## SnPbGe2 in P-4m2, no. 115, (110) plane strained biaxially by -1.5%
optB86b-vdW results
energy relative to the unstrained cell: 2.626 meV/atom
mean in-plane stress, positive in tension: -0.941 GPa

## MnCoPd3Cu3 in P-4m2, no. 115
GGA-PBEsol results
density of states within about 0.2 eV of the Fermi level: 1.097 states/eV per atom
spin polarisation near the Fermi level: -69.93 %
largest spin moment on one atom: 3.723 μB

## tantalum pentoxide in Pbam, no. 55, shear strain of +1.2% between the [100] and [010] directions
HSE06@PBE results
theoretical smallest direct gap: 4.824 eV
experiment: unstrained Ta2O5 (Amm2): band gap 4.0 eV (powder, diffuse reflectance)

## Ni6PSn2 in P-62m, no. 189
DFT-LDA results
density of states at the Fermi level: 0.236 states/eV per atom

## Pb2ZrTiO6 in P4mm, -1.2% biaxial strain in the (110) plane
GGA-PBEsol results
theoretical band gap: 1.65 eV

## Cs2Zn3N2S in P6/mmm, no. 191
PBE+D3(BJ) results
theoretical smallest direct gap: 0.262 eV

## Al5In3P2N2Sb4 in Cm
GGA-PBE results
density of states within about 0.4 eV of the Fermi level: 0.228 states/eV per atom

## Ga2TiO5 in C2/c, no. 15, uniaxial strain ε = +0.8% along [010]
GGA-PBE results
lattice constant a: 10.09 Å
lattice constant b: 5.070 Å
lattice constant c: 7.046 Å
density: 5.257 g/cm³
mean distance to the nearest neighbour: 1.933 Å
shortest distance from O to its first shell of neighbours: 1.883 Å

## Ba2ZrTiO6 in P4/mmm, no. 123
r2SCAN meta-GGA results
energy of formation: -3.49 eV/atom

## RuPtInSb in Cm, no. 8
GGA-PBE results
volume: 19.7 Å³/atom

## SrC2N2S2 in C2/c, -3% biaxial strain in the (001) plane, other dimensions held
r2SCAN meta-GGA results
mean distance to the nearest neighbour: 1.515 Å
shortest distance from S to its first shell of neighbours: 1.613 Å
longest distance from S to its first shell of neighbours: 1.613 Å

## CdI2-type iron(II) bromide in P-3m1, no. 164, uniaxial strain ε = +1% along [11-20]
r2SCAN meta-GGA results
density of states within about 0.2 eV of the Fermi level: 0.815 states/eV per atom
mean Fermi velocity: 1.504 10⁵ m/s
spin polarisation near the Fermi level: -100 %
largest spin moment on one atom: 3.488 μB
experiment: unstrained FeBr2 (CdI2 type, P-3m1): ordered moment 4.4 μB (for Fe, extrapolated to 0 K)

## wurtzite SiGe in P63mc
GFN1-xTB (tight binding) results
remark: without LO-TO splitting
top optical phonon: 333 cm-1
experiment: Si0.5Ge0.5 (diamond-type random alloy, Fd-3m): highest zone-centre phonon 490 cm⁻¹ (film, 300 K, Raman scattering)

## RuIr in P-6m2, +1% biaxial strain in the (10-10) plane, other dimensions held
GGA-PBEsol results
mean distance to the nearest neighbour: 2.680 Å
shortest distance from Ir to its first shell of neighbours: 2.680 Å
longest distance from Ir to its first shell of neighbours: 2.735 Å

## beta-GaSe in P63/mmc
HSE06@PBE results
theoretical smallest direct gap: 1.561 eV
experiment: smallest direct gap 1.97 eV (powder, diffuse reflectance)

## W3S4Se2, freestanding sheet, uniaxial strain ε_xx = -3%, x ∥ shortest lattice vector
GGA-PBE results
remark: doubtful
electron affinity: 3.29 eV